Simulation summary

Hf5ZrO6 (P-6, no. 174) by r2SCAN+SOC => computed band-gap energy 0.00 eV
HgAlTeI (P3m1) by PBEsol (remark: doubtful: it relaxed to a cell whose proportions differ from the given one's by over 8%) => computed band-gap energy 1.75 eV
WMoRuPt (Pmmm) by OFR2 => D(E) averaged from about 0.2 eV below to about 0.2 eV above EF 0.566 states/eV per atom, mean carrier speed at the Fermi energy 5.812 10⁵ m/s
TaPtSi (P6_3mc, no. 186) by r2SCAN => ρλ along the c-axis 15.20 10⁻¹⁶ Ω m²
MgLaPdSi2 (F222) by r2SCAN => D(E) averaged from about 0.4 eV below to about 0.4 eV above EF 0.259 states/eV per atom
Rb2LiBiCl6 (Fm-3m, no. 225) by MACE-MPA-0 (machine-learned potential) => atomic volume 29.9 Å^3/atom
Hf2TaIrO8 (Cmm2, no. 35) by HSE06 => computed band-gap energy 2.30 eV
SrBi2Ga2O7 (R32, no. 155) by r2SCAN => electron band mass 0.90 m0
ZnAgAl2 (P4/mmm, no. 123) by PET-OMat-S (machine-learned potential) (remark: without LO-TO splitting) => maximum zone-center phonon frequency (no LO-TO splitting) 218 cm^-1
Pb4CGe3 (P-4m2, no. 115) by MACE-MPA-0 (machine-learned potential) => atomic volume 28.1 Å^3/atom
HfS2 (R-3m, no. 166), +0.5% uniaxial strain along [0001] by LDA => atomic volume 21.5 Å^3/atom
AgInSiSe4 (I-4, no. 82) by MS1 => computed smallest direct gap 1.754 eV
Mo2RuNi (P4/mmm, no. 123) by PBEsol => Debye temperature (elastic) 484.4 K
Sc6Ir3CuAg2 (Immm, no. 71) by HSE06 => atomic volume 17.6 Å^3/atom
BaPdSi2Ge (Fmm2, no. 42) by PBEsol => computed band-gap energy 0.00 eV
ordered In0.5Ga0.5N (R3m, no. 160), +1% biaxial strain in the (0001) plane by PBEsol => strain energy 2.204 meV atom⁻¹, average in-plane stress (tensile positive) 3.048 GPa
Y2O2Te (I4/mmm), +0.8% biaxial strain in the (110) plane by r2SCAN (remark: without LO-TO splitting) => maximum zone-center phonon frequency (no LO-TO splitting) 520 cm^-1
ordered Ca2AsBr0.5I0.5 (R-3m, no. 166) by HSE06 => computed smallest direct gap 2.432 eV
Ti2PdAl3 (R-3m, no. 166) by PBEsol => magnetic moment 0.22 Bohr magnetons per atom
Ba2PdH4 (I4/mmm) by PBEsol (remark: without LO-TO splitting) => maximum zone-center phonon frequency (no LO-TO splitting) 1732 cm^-1
Cd2Zr2Zn (I4/mmm), on the lattice of Mg2Zr2Zn by LDA => computed band-gap energy 0.00 eV
CaLi2In (Fm-3m), on the lattice of CaAu2In by r2SCAN => EPC constant λ 0.505, mean free path of electrons at 300 K 5.562 nm
ordered YSb0.2P0.8 (Immm, no. 71), +6.75% shear strain between [010] and [001] by r2SCAN => D(E) averaged from about 0.2 eV below to about 0.2 eV above EF 0.103 states/eV per atom, strain energy 15.03 meV atom⁻¹, shear stress 2.914 GPa
GaAs (I4mm, no. 107) by GAM => atomic volume 22.4 Å^3/atom; vs measured: GaAs (F-43m): volume = 22.59 Å³/atom (diffraction)
In3GaAl2N6 (P3m1), +2.4% biaxial strain in the (0001) plane, other dimensions held by r2SCAN (remark: without LO-TO splitting) => maximum zone-center phonon frequency (no LO-TO splitting) 771 cm^-1
beta-TaNO (P21/c), +1.6% biaxial strain in the (010) plane by PBE0+SOC => computed smallest direct gap 4.025 eV; vs measured: unstrained TaNO (P21/c): smallest direct gap = 2.67 eV (powder, optical)
Cd6STe5 (P-3m1, no. 164) by MACE-MPA-0 (machine-learned potential) => atomic volume 27.6 Å^3/atom
ordered BaS0.25Se0.75 (R-3m, no. 166) by PBEsol => static dielectric constant κ 14.0
KAuC2 (P42/mmc) by optB88-vdW => computed band-gap energy 2.00 eV
SbTeSe (C2/m) by PBEsol => polycrystalline shear modulus in the Voigt-Reuss-Hill approximation 11.17 GPa, VRH Young's modulus 28.85 GPa, Poisson's ratio νH in the Hill approximation 0.291, longitudinal sound velocity vl (polycrystalline) 2.459 km s⁻¹, polycrystalline transverse sound velocity 1.334 km s⁻¹, Debye temperature (elastic) 144.3 K
ordered K0.5Rb0.5GaF3 (P1, no. 1) by SCAN (remark: doubtful: it includes the strain energy of another functional's geometry) => formation energy per atom -2.77 eV/atom
CuSnF6 (P-1), -3% uniaxial strain along [010] by HSE06 => length of lattice vector a 5.200 angstrom, lattice constant b 5.210 angstrom, lattice constant c 5.441 angstrom, D_calc 4.386 g/cm3, ⟨dNN⟩ 1.934 angstrom, min. Cu–1NN distance 1.932 angstrom